Computed values

According to SCAN+rVV10, AsCdP in C2, #5 (at 2 GPa) has a density of states within about 0.2 eV of the Fermi level of 0.288 states/eV per atom.

According to LDA, zinc-blende BeSe in F-43m (-3% biaxial strain in the (111) plane, other dimensions held) has a theoretical band gap of 3.25 eV. As measured, unstrained BeSe (F-43m) has a band gap of 4.2 eV.

At the MS0 level, Cd3ZnS2Te2 in R3m (remark: doubtful: it includes the strain energy of another functional's geometry) shows an energy of formation of -0.53 eV/atom.

According to M05-2X, C10H6S2 in P-1 (on the lattice of C10H6Se2) has a theoretical smallest direct gap of 5.756 eV.

At the r2SCAN+D3(BJ) level, In₂Te₃ in Fmm2, #42 shows an energy of formation of -0.35 eV/atom. Experimentally, In2Te3 (F-43m) has a formation enthalpy of -45.8 kcal/mol (298 K).

According to HSE06, AsBrPbSr in R3m, #160 (on the lattice of PbSrPBr) has an onset of strong absorption (10 per μm) of 2.601 eV, a reflectance at 589 nm of 27.05 %, a refractive index at 589 nm of 3.166, an extinction coefficient at 589 nm of 0.054, a refractive index at 193 nm of 1.327 and an extinction coefficient at 193 nm of 2.006.

At the SG4 level, BiCu₃ in P6₃/mmc, #194 shows a density of states within about 0.2 eV of the Fermi level of 0.301 states/eV per atom.

At the r2SCAN+rVV10 level, 1T-TaTe2 in P-3m1 shows a volume of 27.6 Å³/atom. Experiment gives TaTe2 (C2/m) a volume of 26.32 Å³/atom (diffraction).

According to HSE06, Co₅Ni₃PdPt in Amm2, #38 has a density of states within about 0.2 eV of the Fermi level of 0.323 states/eV per atom, a spin polarisation near the Fermi level of -37.20 % and a largest spin moment on one atom of 2.252 μB.

At the SevenNet-l3i5 (machine-learned potential) level, InSnV₆ in Pm3̄, #200 shows a bulk modulus of 156 GPa.

At the PBEsol level, Ag₃AlCo₄ in Cm, #8 (spins ferromagnetic) shows a volume of 13.2 Å³/atom.

At the HSE06 level, Mg₂MnS₆Y₂ in C2/m, #12 (on the lattice of Mg2Sc2MnS6) shows a net moment of 0.45 μB/atom.

At the LDA level, Ga₃SnSr₂Zn₄ in P4̄m2, #115 (at 2 GPa) shows a density of states within about 0.2 eV of the Fermi level of 0.343 states/eV per atom.

At the HSE06 level, GaIn₂N₄Sc in Cmmm, #65 shows a theoretical smallest direct gap of 1.983 eV.

According to r2SCAN+rVV10, C₂H₆Cl₅TaTe in Cmc2₁, #36 (at 3 GPa) has a hole mass (harmonic mean over directions) of 1.308 m_e.

According to mBJ, Al4Se4TeS in Pmm2 (+3% biaxial strain in the (100) plane) has a mean electron mass of 0.31 m_e.

At the r2SCAN level, Al₆CoCu₃Ni₂ in Pm, #6 (+4.5% biaxial strain in the (001) plane, other dimensions held) (remark: doubtful) shows an energy relative to the unstrained cell of 49.07 meV/atom and a mean in-plane stress, positive in tension of 12.78 GPa.

According to r2SCAN, Heusler Fe₂GaTi (+0.75% biaxial strain in the (001) plane) (remark: doubtful: the cells may differ in a second way, such as a distortion that only some of them made, so their differences needn't come from the stated change) has a density of states within about 0.2 eV of the Fermi level of 0.887 states/eV per atom.

According to MS-B86bl, C8H7BrO2 in P-1 (+2% biaxial strain in the (001) plane) has a theoretical band gap of 2.67 eV.

At the PBEsol level, GaNNb₃ in Cmcm, #63 (-0.8% biaxial strain in the (001) plane) shows a volume of 14.1 Å³/atom.

According to PBEsol, LaBiSc2O6 in Pmn21 (on the lattice of LaBiIn2O6) (remark: doubtful) has a mean electron mass of 1.11 m_e.

According to SevenNet-l3i5 (machine-learned potential), BeMn₄Se₃Te₂ in Imm2, #44 (remark: not the ground state) has a shear modulus (Hill average) of 9.60 GPa, a Young's modulus (Hill average) of 27.11 GPa, a Poisson's ratio (Hill average) of 0.413, a longitudinal speed of sound in a polycrystal of 3.790 km/s, a transverse speed of sound in a polycrystal of 1.460 km/s and an elastic Debye temperature of 165.2 K.

At the r2SCAN+D3(BJ) level, O₂P in P2₁/c, #14 shows a mean distance from the P site to its 2 nearest neighbours of 1.517 Å.

At the PBEsol level, ScHf3C2Te2 in P-6m2 shows a volume of 17.2 Å³/atom.